hexagonal cadmium(II) telluride (initial structure: wurtzite) was studied in Stillinger-Weber (force field), where its volume equals 34.4 Å³ per atom. Measurements on CdTe (F-43m) find a volume of 34.01 Å³/atom (diffraction). ordered Ba<sub>0.5</sub>Ca<sub>0.5</sub>TiO<sub>3</sub> in Pmm2 (+1.5% strain applied along the [010] axis) was studied in r²SCAN, where its lattice constant a equals 3.900 Å, its lattice constant b equals 7.919 Å, its lattice constant c equals 4.004 Å, its density equals 4.957 g/cm³, its mean distance to the nearest neighbour equals 2.050 Å and its shortest distance from O to its first shell of neighbours equals 1.837 Å. Within PBEsol, Mg2LaTe3F in P-6m2 (+1.6% biaxial strain in the (0001) plane) is found to have a theoretical band gap of 1.33 eV. Lu<sub>2</sub>HfSiO<sub>7</sub> in Cm was studied in RPBE, where its volume equals 14.8 Å³ per atom. Within PET-OMat-S (machine-learned potential), fluorite-type tin(IV) oxide (same cell size and shape as ZrO<sub>2</sub>) is found to have a shear modulus (Hill average) of 51.63 GPa, a Young's modulus (Hill average) of 143.0 GPa, an elastic constant C11 of 474.4 GPa, an elastic constant C12 of 73.33 GPa and an elastic constant C44 of 10.43 GPa. In experiments on unstrained SnO2 (P42/mnm), the Young's modulus is 262 GPa (single crystal, Voigt-Reuss-Hill average of ultrasonic elastic constants). In experiments on unstrained SnO2 (rutile, P42/mnm), the shear modulus is 101.8 GPa. Fe3Co2 in Fmmm (+1.5% biaxial strain in the (001) plane) was studied in EAM (force field), where its energy relative to the unstrained cell equals 5.312 meV/atom and its mean in-plane stress, positive in tension equals 4.779 GPa. Within PBE, thortveitite-type indium pyrosilicate ((100) biaxial strain, ε = -1.5%) is found to have a theoretical band gap of 3.28 eV. Within PBEsol, ordered In<sub>0.5</sub>Ga<sub>0.5</sub>As<sub>0.5</sub>Sb<sub>0.5</sub> in Pmm2 is found to have an energy of formation of -0.14 eV per atom. CrFeAlSb in P2<sub>1</sub> (+2% strain applied along the [001] axis) was studied in optB86b-vdW, where its largest spin moment on one atom equals 2.194 μB. Within PBE+U, Cu3MnF6 in R-3 is found to have a volume of 13.1 Å³ per atom. Within PBE+D3, bcc elemental magnesium is found to have a volume of 23.0 Å³ per atom. Experimentally, Mg (P63/mmc) has a volume of 23.24 Å³/atom (diffraction). Within PBEsol, CoAuGeSi in Pmn2<sub>1</sub> ((010) biaxial strain, ε = -2.4%) is found to have a density of states within about 0.2 eV of the Fermi level of 0.367 states/eV per atom, an energy relative to the unstrained cell of 10.39 meV/atom and a mean in-plane stress, positive in tension of -4.711 GPa. ordered HfS<sub>1.5</sub>Se<sub>0.5</sub> in P3m1 was studied in PET-OMAD-S+D3(BJ) (machine-learned potential), where its volume equals 20.8 Å³ per atom. PtCuAl in I4mm (P = 9 GPa) was studied in PBE, where its density of states within about 0.2 eV of the Fermi level equals 0.348 states/eV per atom and its mean Fermi velocity equals 8.318 10⁵ m/s. Within PBE, Ru<sub>5</sub>Co in P-3m1 ((0001) biaxial strain, ε = +3%) is found to have a density of states within about 0.4 eV of the Fermi level of 1.024 states/eV per atom, a spin polarisation near the Fermi level of -7.84 %, a largest spin moment on one atom of 1.271 μB, an energy relative to the unstrained cell of 40.27 meV/atom and a mean in-plane stress, positive in tension of 15.09 GPa. 4H-carborundum in P6<sub>3</sub>mc ((0001) biaxial strain, ε = +1.2%) was studied in PBEsol, where its theoretical band gap equals 2.11 eV. As measured, unstrained SiC (4H, P63mc) has a band gap of 3.2 eV (298 K). Within PBEsol, La2Zr2O7 in Fd-3m is found to have a lattice constant a of 10.73 Å, a density of 6.151 g/cm³ and a mean distance to the nearest neighbour of 2.156 Å. In experiments on La2Zr2O7 (Fd-3m), a = 10.786 Å (pyrochlore, single crystal, X-ray diffraction) and the density is 6 g/cm³ (pyrochlore, theoretical density from XRD lattice parameter, X-ray diffraction). Within PBEsol, a two-dimensional (2D) nanosheet of gallium monoselenide is found to have a mean in-plane Young's modulus of the sheet of 73.63 N/m. Within PBE, calcium metastannate in Pm-3m (same cell size and shape as PbSnO<sub>3</sub>) is found to have a theoretical band gap of 0.81 eV. Measurements on unstrained CaSnO3 (Pnma) find an optical gap of 4.44 eV (at an unstated temperature). Within PBE, ScGaN2 in P3m1 is found to have a mean electron mass of 0.27 electron masses. Within r2SCAN+rVV10, Na<sub>4</sub>CuPdF<sub>8</sub> in P-1 is found to have a largest spin moment on one atom of 0.764 μB. YSc<sub>2</sub>Al<sub>2</sub>N<sub>5</sub> in I4mm was studied in PET-MAD-S 1.6 (machine-learned potential), where its volume equals 11.2 Å³ per atom. Within WC, lanthanum copper oxysulfide in P4/nmm (-1.5% strain applied along the [110] axis) is found to have an energy relative to the unstrained cell of 1.516 meV/atom and a uniaxial stress, positive in tension of -1.969 GPa. Within PBE+U, BaSrCoO<sub>3</sub> in C2/c is found to have a lattice constant a of 5.754 Å, a lattice constant b of 11.27 Å, a lattice constant c of 12.28 Å and a β of the conventional cell of 92.70 °. Within PET-OMat-S (machine-learned potential), In<sub>2</sub>AgSn in P4/mmm is found to have a bulk modulus of 46 GPa. Mn3Ni4ZnO12 in Im-3 was studied in PBE+U, where its lattice constant a equals 7.326 Å. CdSn<sub>3</sub>O<sub>4</sub> in Pmm2 (P = 4.5 GPa) was studied in r2SCAN+D3(BJ), where its lattice constant a equals 3.677 Å, its lattice constant b equals 7.621 Å, its lattice constant c equals 4.416 Å, its density equals 7.147 g/cm³, its mean distance to the nearest neighbour equals 2.151 Å and its shortest distance from Cd to its first shell of neighbours equals 2.222 Å. Within PBE, ordered ScTa<sub>0.5</sub>Nb<sub>0.5</sub>Se<sub>3</sub> in R3 (P = 1 GPa) is found to have a lattice constant a of 6.287 Å, a lattice constant c of 19.46 Å, a density of 6.263 g/cm³, a mean distance to the nearest neighbour of 2.648 Å, a shortest distance from Sc to its first shell of neighbours of 2.654 Å and a longest distance from Sc to its first shell of neighbours of 2.684 Å. nickel monoxide in R-3m was studied in revTPSS, where its volume equals 9.0 Å³ per atom. In the lab, NiO (Fm-3m) shows a volume of 9.11 Å³/atom (diffraction). Within vdW-DF-C09, Ta5Ti2C6Si in R3m (remark: doubtful: it includes the strain energy of another functional's geometry) is found to have an energy of formation of -0.77 eV per atom. Within PET-MAD-S 1.6 (machine-learned potential), CsSnClI<sub>2</sub> in Pmmm is found to have a bulk modulus of 18 GPa. Within HSE06@PBE, GeHf<sub>3</sub>O<sub>8</sub> in P3 is found to have a theoretical smallest direct gap of 6.202 eV.